Lattice constant a: calculated and measured

### Sb4Te3 (R-3m)
| source | value | notes |
|---|---|---|
| DFT (r2SCAN) | 4.316 Å | calculated |
| r2SCAN+rVV10 | 4.314 Å | calculated |
| DFT (PBEsol) | 4.3 Å | calculated |
| lab | 4.26 Å | laitakarite type |

### LuIn3 (Pm-3m)
| source | value | notes |
|---|---|---|
| DFT (PBE) | 4.612 Å | calculated |
| DFT (r2SCAN) | 4.565 Å | calculated |
| DFT (PBEsol) | 4.524 Å | calculated |
| lab | 4.553 Å | diffraction |

### tetragonal TlSe (I4/mcm)
| source | value | notes |
|---|---|---|
| PBE0 | 8.173 Å | calculated |
| DFT (PBE) | 8.254 Å | calculated |
| DFT-LDA | 7.809 Å | calculated |
| lab | 8.03 Å | - |
| lab | 8.02 Å | - |
| lab | 8.024 Å | B37 |
| lab | 8.04 Å | TlSe type |

### ZnIn2Se4 (I-4)
| source | value | notes |
|---|---|---|
| DFT (PBE) | 5.81 Å | calculated |
| DFT (r2SCAN) | 5.748 Å | calculated |
| DFT (PBEsol) | 5.675 Å | calculated |
| lab | 5.69 Å | defect chalcopyrite, 298 K |
| lab | 5.711 Å | defect chalcopyrite, 298 K |
| lab | 5.71 Å | - |